At the r2SCAN level, Na [Im-3m, cubic] (-1.5% equibiaxial strain in (111)) shows a theoretical VBM–CBM gap of 0.00 eV. In experiments on unstrained Na (bcc, Im-3m), the band gap is 0 eV (a metal, no gap).
At the PBEsol level, LiCa2AsO [P4/mmm, tetragonal] shows a theoretical VBM–CBM gap of 0.31 eV.
At the HISS level, Ga3BN3P [P3m1, trigonal] shows a theoretical VBM–CBM gap of 2.08 eV.
At the HSE06 level, V6AlSn [Pm-3, cubic] shows a theoretical VBM–CBM gap of 0.00 eV.
At the HISS+SOC level, TiPTe [Immm, orthorhombic] (at the lattice parameters of TiPSe) shows a theoretical VBM–CBM gap of 0.00 eV.
At the r2SCAN-L level, Ta5NbC3 [P3m1] shows a theoretical VBM–CBM gap of 0.00 eV.
According to r2SCANh, MgZnO2 [P4/mmm, tetragonal] has a theoretical VBM–CBM gap of 3.24 eV. Experiment gives Mg0.5Zn0.5O (alloy) a band gap of 4.5 eV (film, metastable solid solution).
According to HSE12, La2Ag4ZnIn3 [Amm2] (+6.75% shear strain between [100] and [010]) has a theoretical VBM–CBM gap of 0.00 eV.
According to DD-RSH-CAM, In5AlP2As4 [R3, rhombohedral] has a theoretical VBM–CBM gap of 1.16 eV.
At the rMGGAC level, Na2TeCl2Br4 [I4/m, tetragonal] shows a theoretical VBM–CBM gap of 2.69 eV.
According to RS-DDH, K2Na2Mg3ZnP4 [Fmm2, orthorhombic] has a theoretical VBM–CBM gap of 2.21 eV.
According to LDA, IrPt3Sn8 [Pm-3m, cubic] has a theoretical VBM–CBM gap of 0.00 eV.
At the revM11 level, Ag2HgBr2I2 [P1] shows a theoretical VBM–CBM gap of 6.69 eV.
At the DD-r2SCANH level, B7NP6 [I-4m2] shows a theoretical VBM–CBM gap of 1.35 eV.
According to HISS+SOC, TeBr3 [Cm] has a theoretical VBM–CBM gap of 2.94 eV.
At the GW (G₀W₀@HSE06) level, RbNaCdS2 [I-4m2, tetragonal] shows a theoretical VBM–CBM gap of 3.26 eV.
At the WC level, CaPbSSe [R3m, rhombohedral] shows a theoretical VBM–CBM gap of 1.43 eV.
At the HSE06 level, LiClF [I4/mmm, tetragonal] shows a theoretical VBM–CBM gap of 2.82 eV.
According to DD-RSH-CAM, Cs2ZrBr5Cl [Cm] has a theoretical VBM–CBM gap of 5.50 eV.
According to HSE06, Li2Ga2S3Se [C2] (+2.25% shear strain between [001] and [010]) has a theoretical VBM–CBM gap of 3.91 eV.
According to CAM-B3LYP, AlB3N4 [P-43m, cubic] ([111] axis strained uniaxially by +1.5%) has a theoretical VBM–CBM gap of 8.31 eV.
At the r2SCAN+D3(BJ)-ATM level, Mg2ZnCd2O5 [Imm2, orthorhombic] shows a theoretical VBM–CBM gap of 1.14 eV.
According to HSE06, rock-salt SrS [Fm-3m] has a theoretical VBM–CBM gap of 3.45 eV. In the lab, SrS (Fm-3m) shows a band gap of 4.1 eV.
At the MS-PBEl level, Cr3Si-type Nb3Rh shows a theoretical VBM–CBM gap of 0.00 eV. In experiments on it, the band gap is 0 eV (a metal, no gap).